Simulation summary

compound & symmetry & case & measured & functional & remark & result \\
\hline
triclinic C$_9$H$_5$N & P$\bar{1}$, triclinic & under 1.5 GPa pressure & - & r2SCAN+D3(BJ) & - & softest optical mode frequency at q = 0 (negative if unstable) 37.73 1/cm \\
B8 barium monoxide & - & -1% (10$\bar{1}$0) biaxial strain & unstrained BaO (phase not stated): electron mass 0.86 m_e (500 to 700 K, polaron, Hall mobility) & r2SCAN+D4 & doubtful & conduction-band effective mass 0.56 m0 \\
rhombohedral ScBN$_2$ & R3m, rhombohedral & - & - & HSE06 & - & softest optical mode frequency at q = 0 (negative if unstable) 143.4 1/cm \\
orthorhombic ZnSnSCl$_2$ & Cmcm, orthorhombic & uniaxial [001] strain of +0.8% & - & rev-vdW-DF2 & - & theoretical lowest direct band-gap energy E$_{dir}$ 2.402 eV \\
Pb3HgSSe3 & Cm & - & - & PBEsol & - & conduction-band effective mass 0.39 m0 \\
C₇H₄BrNS & P2₁ & - & - & evGW0@r2SCAN & - & theoretical bandgap energy 4.98 eV \\
bct Sn & I4/mmm & - & volume 29.51 Å³/atom (diffraction) & PBEsol & - & V/N 26.3 Å³/atom \\
orthorhombic La$_6$GeBi$_2$ & Amm2, orthorhombic & - & - & r²SCAN & - & density of states within about 0.2 eV of the Fermi energy 1.038 states/eV per atom \\
trigonal ordered Ta$_{0.5}$Nb$_{0.5}$S$_2$ & P$\bar{3}$m1, trigonal & -1% (0001) biaxial strain & - & HSE06+D3(BJ) & - & V/N 17.6 Å³/atom \\
tetragonal CHN & - & under 3 GPa pressure & - & HSE06+BSE & - & binding energy of the first direct exciton 3.156 eV; first bright exciton energy E$_X$ 5.860 eV; index of refraction n at a wavelength of 589 nm accounting for electron-hole attraction 1.738 \\
monoclinic Li$_2$AgAsSeS$_3$ & Cm, monoclinic & +1.2% (100) biaxial strain & - & HSE06 & - & lattice parameter a 8.127 Å; b-axis length 8.179 Å; c-axis lattice parameter 6.716 Å; crystallographic density D$_x$ 3.499 g/cm³; average distance from each atom to its closest neighbor 2.310 Å; shortest center-to-vertex distance in the Ag coordination polyhedron 2.591 Å \\
monoclinic C$_{10}$H$_{10}$Cl$_4$N$_2$Pt & C2/m, monoclinic & under 1.5 GPa pressure & - & DD-PBE0 & - & theoretical lowest direct band-gap energy E$_{dir}$ 2.972 eV \\
trigonal Hf$_2$SnS$_2$Se$_4$ & P3m1, trigonal & - & - & r2SCAN+D3(BJ) & - & conduction-band effective mass 0.46 m0 \\
VWCN & P3m1 & +0.8% uniaxial strain along [1-100] & - & MACE-MPA-0 (machine-learned potential) & - & V/N 9.6 Å³/atom \\
tetragonal MgCdSi$_2$As$_4$ & I$\bar{4}$, tetragonal & - & - & PBEsol+D3 & - & V/N 23.1 Å³/atom \\
trigonal Nb$_3$Si$_5$C$_8$ & P3m1, trigonal & under 6 GPa pressure & - & LAK & - & density of states within about 0.4 eV of the Fermi energy 0.314 states/eV per atom \\
cubic AlPb$_2$TaO$_6$ & Fm$\bar{3}$m, cubic & - & - & MACE-MPA-0 (machine-learned potential) & - & modulus of rigidity (Hill average) 80.39 GPa; VRH Young's modulus 207.7 GPa; isotropic Poisson ratio (VRH) 0.292; polycrystalline longitudinal elastic wave velocity v$_l$ 5.362 km s⁻¹; shear sound speed (polycrystalline) 2.908 km s⁻¹; Θ$_D$ (elastic) 415.7 K \\
BaVO3 & Pm-3m & -3% uniaxial strain along [111] & - & LDA & doubtful & net magnetization 0.00 μB per atom \\
tetragonal FeIr$_6$Cu & P4/mmm, tetragonal & uniaxial [110] strain of -1.2% & - & rVV10 & - & net magnetization 0.37 μB per atom \\
tetragonal Sr$_2$Ni$_4$Si$_3$ & I$\bar{4}$m2, tetragonal & - & - & r²SCAN & doubtful & density of states within about 0.2 eV of the Fermi energy 0.581 states/eV per atom \\
rhombohedral B$_7$P$_3$As$_2$Sb$_2$ & R3m, rhombohedral & - & - & HSE06 & - & theoretical bandgap energy 0.73 eV \\
MnNi2 & Immm & - & - & SevenNet-l3i5 (machine-learned potential) & not the ground state & modulus of rigidity (Hill average) 63.10 GPa; VRH Young's modulus 161.6 GPa; isotropic Poisson ratio (VRH) 0.281; polycrystalline longitudinal elastic wave velocity v$_l$ 4.908 km s⁻¹; shear sound speed (polycrystalline) 2.711 km s⁻¹; Θ$_D$ (elastic) 403.0 K \\
hexagonal zinc sulphide & - & - & a = 3.82, c = 6.238 Å (wurtzite), density 4.09 g/cm³ (wurtzite 2H, X-ray density) & PBEsol & - & lattice parameter a 3.783 Å; c-axis lattice parameter 6.209 Å; crystallographic density D$_x$ 4.206 g/cm³; average distance from each atom to its closest neighbor 2.320 Å \\
monoclinic lanthanum hafnium oxide & C2/m, monoclinic & - & - & PBEsol & - & conduction-band effective mass 0.52 m0 \\
Cs₂KYBr₆ & Fm3̄m & +3.6% biaxial strain parallel to (001), zero out-of-plane strain & - & PBEsol & - & theoretical lowest direct band-gap energy E$_{dir}$ 4.138 eV \\
triclinic C$_6$H$_{14}$N$_4$O$_4$Te$_2$ & P$\bar{1}$, triclinic & - & - & HSE06+D3(BJ) & - & theoretical lowest direct band-gap energy E$_{dir}$ 2.697 eV \\
cubic magnesium polonide & F$\bar{4}$3m, cubic & - & - & PBEsol+SOC & - & hole effective mass (harmonic mean over directions) 0.074 m0 \\
rhombohedral CIN & R3m, rhombohedral & - & - & HSE06+BSE & - & binding energy of the first direct exciton 2.106 eV; first bright exciton energy E$_X$ 3.751 eV; index of refraction n at a wavelength of 589 nm accounting for electron-hole attraction 1.958 \\
tetragonal calcium acetylide & I4/mmm, tetragonal & under biaxial strain of -3.6% in the (110) plane, other dimensions fixed & - & PBE0 & - & theoretical lowest direct band-gap energy E$_{dir}$ 4.103 eV \\
hexagonal V$_5$Ge$_3$ & P6$_3$/mcm, hexagonal & +1.5% (0001) biaxial strain & - & PBEsol+DMFT & - & maximum dynamically screened moment of a d shell in the paramagnetic state 0.699 Bohr magnetons; largest unscreened (instantaneous) d-shell local moment 2.061 Bohr magnetons; quasiparticle mass enhancement factor m*/m$_b$ 1.618 \\
orthorhombic Au$_5$Al$_3$ & Cmmm, orthorhombic & - & - & r2SCAN+rVV10 & - & density of states within about 0.2 eV of the Fermi energy 0.219 states/eV per atom \\
orthorhombic CrPt$_2$ & Immm, orthorhombic & - & - & AM05 & not the ground state; doubtful: it includes the strain energy of another functional's geometry & formation energy -0.20 eV atom⁻¹ \\